{"compound": "Hf2ZrO6 (hafnium zirconium oxide)", "space_group": "#71", "method": "LDA", "calculated band gap [eV]": 3.38}
{"compound": "NbPtSi (niobium platinum silicide)", "space_group": "#216", "method": "PBEsol", "remark": "without LO-TO splitting", "ω_max(Γ) [cm^-1]": 247}
{"compound": "HfSnO4 (hafnium tin oxide)", "space_group": "#13", "method": "PBE", "cell volume per atom [A^3/atom]": 12.6}
{"compound": "galena (lead sulfide)", "system": "uniaxial strain ∥ [001]: +2.4%", "method": "PBE+SOC", "remark": "without LO-TO splitting", "ω_max(Γ) [cm^-1]": 46, "experimental value": "unstrained PbS (Fm-3m): highest zone-centre phonon 65.04 cm⁻¹ (300 K, zone-centre TO phonon)"}
{"compound": "sulvanite-type Cu3TaS4", "space_group": "P-43m", "method": "PBE", "softest optical mode frequency at q = 0 (negative if unstable) [cm^-1]": 77.40}
{"compound": "GeSn2N4", "space_group": "#11", "system": "under 5 GPa", "method": "PBEsol", "cell volume per atom [A^3/atom]": 14.6}
{"compound": "SnSi3Ge4", "space_group": "#115", "system": "uniaxial strain ∥ [001]: -0.8%", "method": "PBE", "strain energy [meV/atom]": 0.426, "stress along the uniaxial loading direction (positive for tension) [GPa]": -0.714}
{"compound": "RuWN2 (ruthenium tungsten nitride)", "space_group": "#156", "method": "PET-OMat-S (machine-learned potential)", "enthalpy of formation [eV atom⁻¹]": 0.06}
{"compound": "PbZrNAs", "space_group": "#156", "system": "under 1 GPa", "method": "LDA", "calculated band gap [eV]": 0.00}
{"compound": "CsAuO (cesium gold oxide)", "space_group": "#63", "method": "PBEsol", "electron effective mass [mₑ]": 1.03}
{"compound": "In2SeS", "space_group": "#187", "method": "PBE+D3(BJ)", "cell volume per atom [A^3/atom]": 27.7}
{"compound": "InGaAsBi", "space_group": "#160", "method": "PET-OMAD-S (machine-learned potential)", "cell volume per atom [A^3/atom]": 29.8}
{"compound": "RbPb2PBr2", "space_group": "P-6m2", "system": "+1% biaxial strain in the (0001) plane", "method": "PET-MAD-S 1.6 (machine-learned potential)", "softest optical mode frequency at q = 0 (negative if unstable) [cm^-1]": 28.26}
{"compound": "InGaAlAs3 (indium gallium aluminum arsenide)", "space_group": "#25", "system": "uniaxial strain ∥ [001]: -0.75%", "method": "PBE0", "calculated band gap [eV]": 2.03}
{"compound": "CaLaAl2O6", "space_group": "Fm-3m", "method": "optB88-vdW", "D(E) averaged from about 0.2 eV below to about 0.2 eV above EF [states/eV per atom]": 0.500}
{"compound": "iron diboride (FeB2)", "space_group": "#62", "system": "+1% biaxial strain parallel to (010)", "method": "r2SCAN", "softest optical mode frequency at q = 0 (negative if unstable) [cm^-1]": 244.1}
{"compound": "intermetallic VMn2Al", "space_group": "#131", "method": "MACE-MPA-0 (machine-learned potential)", "isotropic aggregate VS [km s⁻¹]": 4.099, "θD from the mean sound velocity [K]": 585.8}
{"compound": "V9FeO15F5", "space_group": "#38", "method": "PBE+U", "a [Å]": 15.36, "cell length b [Å]": 6.349, "c-axis lattice parameter [Å]": 6.794}
{"compound": "TiSnS3Se", "space_group": "#156", "system": "+0.8% biaxial strain parallel to (0001)", "method": "LDA", "cell volume per atom [A^3/atom]": 20.5}
{"compound": "intermetallic Mn3Co3Ni2", "space_group": "#99", "method": "PBEsol", "remark": "doubtful", "enthalpy of formation [eV atom⁻¹]": 0.02}
{"compound": "CaMgCl4", "space_group": "P-3m1", "method": "HSE06", "calculated band gap [eV]": 6.51}
{"compound": "GeBiSbS4", "system": "2D sheet", "method": "PBEsol", "IP [eV]": 5.74}
{"compound": "HfWO5 (hafnium tungsten oxide)", "space_group": "#31", "method": "PBEsol", "cell volume per atom [A^3/atom]": 14.1}
{"compound": "InGaNAs", "space_group": "R3m", "method": "r2SCAN", "remark": "doubtful", "D(E) averaged from about 0.2 eV below to about 0.2 eV above EF [states/eV per atom]": 0.261, "mean Fermi speed [10⁵ m/s]": 3.622}